Calculated properties

TlZr5 (No. 65), +2.4% (010) biaxial strain, out-of-plane dimension fixed by DFT-r2SCAN → calculated E_g 0.00 eV
Ni2PdPtMn2 (No. 123), at 6 gigapascals by PBEsol+SOC → calculated E_g 0.00 eV
HfZrCdC (Amm2), +3.38% shear strain between [100] and [010] by v2-sregTM → near-Fermi-level density of states (DOS, window half-width ≈ 0.2 eV) 0.378 states/eV per atom
InCu7 (No. 225) by r2SCAN+SOC → near-Fermi-level density of states (DOS, window half-width ≈ 0.2 eV) 0.237 states/eV per atom
N-Nb2O5 (C2/m), -1% biaxial strain in the (001) plane by HISS → volume per atom 13.6 Å^3/atom; vs expt.: unstrained Nb2O5 (C2/c): volume = 11.91 Å³/atom (diffraction)
Ge3Si2C (Cm), +2% biaxial strain in the (001) plane by DFT-HSE06 → calculated E_g 0.00 eV
BaNaAs (No. 189) by DFT-r2SCAN → volume per atom 30.3 Å^3/atom
K2UO4 (I4/mmm), +1% biaxial strain in the (100) plane by AK13 → calculated direct band gap 2.049 eV
PbZnTe2 (No. 123) by WC → volume per atom 28.5 Å^3/atom
Sr3C (No. 67), at 1 gigapascals by DFT-HSE06 → calculated E_g 0.00 eV
GaCdZnLiSe4 (No. 82) by B1WC → calculated direct band gap 2.400 eV
PbCoGdSi2 (No. 39), at 2.5 gigapascals by DFT-PBEsol → calculated E_g 0.00 eV
BaAl2TiO6 (P4/mmm) by DFT-r2SCAN → ρ 5.420 g/cm3, average nearest-neighbor distance ⟨d_NN⟩ 1.981 Å, a 3.727 Å, c 7.392 Å, average Ti-site bond length (12 nearest neighbors) 2.495 Å
CuAsN2 (No. 122), at the lattice parameters of CuPN2 by DFT-PBEsol (remark: doubtful) → hole effective mass m_h* harmonically averaged over directions 0.737 m₀
CoIrSc4 (No. 123) by MACE-MPA-0 (machine-learned potential) → formation energy from the elements -0.46 eV atom⁻¹
AlAg2BaSe4 (No. 121), at the lattice parameters of BaAg2InSe4 by DFT-HSE06 → calculated E_g 0.00 eV
Cu2BiYTe4 (No. 10) by AM05 → formation energy from the elements -0.46 eV atom⁻¹
RhPtCuAl6 (P4mm) by DFT-r2SCAN → volume per atom 16.7 Å^3/atom
Ag2CeN2 (P-3m1), -1.2% biaxial strain in the (0001) plane by optB88-vdW → calculated E_g 0.00 eV
C6H8N8S8 (No. 12), at 3 gigapascals by rVV10 → volume per atom 12.1 Å^3/atom
HgPb4Te5 (No. 139) by PET-MAD-S 1.6 (machine-learned potential) → volume per atom 34.0 Å^3/atom
SiF4 (No. 15) by HSE06+D3 (remark: doubtful) → hole effective mass m_h* harmonically averaged over directions 7.474 m₀
YAgS2 (No. 160) by TASK → lowest photon energy hν with α ≥ 10 μm⁻¹ 3.582 eV, optical reflectance for 589 nm light 17.35 %, n(589 nm) 2.428, optical extinction coefficient at a wavelength of 589 nm 0.000, n(193 nm) 2.586, optical extinction coefficient at a wavelength of 193 nm 1.178
W4BC (P2/c), +0.75% biaxial strain in the (100) plane by CHGNet 0.3.0 (machine-learned potential) → volume per atom 13.1 Å^3/atom